NbOTe (Pmn2<sub>1</sub>), pressurized to 5 GPa; PBEsol; volume 16.9 Å³ per atom
TaNb<sub>4</sub>P<sub>5</sub> (tantalum niobium phosphide) (P-6m2), (0001)-plane biaxial strain: -1%; PET-MAD-S 1.6 (machine-learned potential); volume 15.7 Å³ per atom
CrMnAs2 (Pnnm); SevenNet-l3i5 (machine-learned potential); volume 16.3 Å³ per atom
Ag2Cu2Al (R3m), +2.4% uniaxial strain along [0001]; PET-MAD-S 1.6 (machine-learned potential); volume 14.9 Å³ per atom
La<sub>2</sub>Co<sub>3</sub> intermetallic (Cmce), (001)-plane biaxial strain: -1%; PBEsol; volume 18.1 Å³ per atom; vs lab value: unstrained La2Co3 (Cmce): volume 19.59 Å³/atom (diffraction)
L12 PtNi3 (Pm-3m), at 8 GPa; MEAM (force field); volume 11.5 Å³ per atom
Pt<sub>3</sub>Zn<sub>3</sub>Sn<sub>2</sub> intermetallic (Pmm2); PET-OMat-S (machine-learned potential); volume 17.7 Å³ per atom
LaPb<sub>2</sub>TaO<sub>6</sub> (lanthanum lead tantalum oxide) (Amm2); r2SCAN+rVV10; volume 17.4 Å³ per atom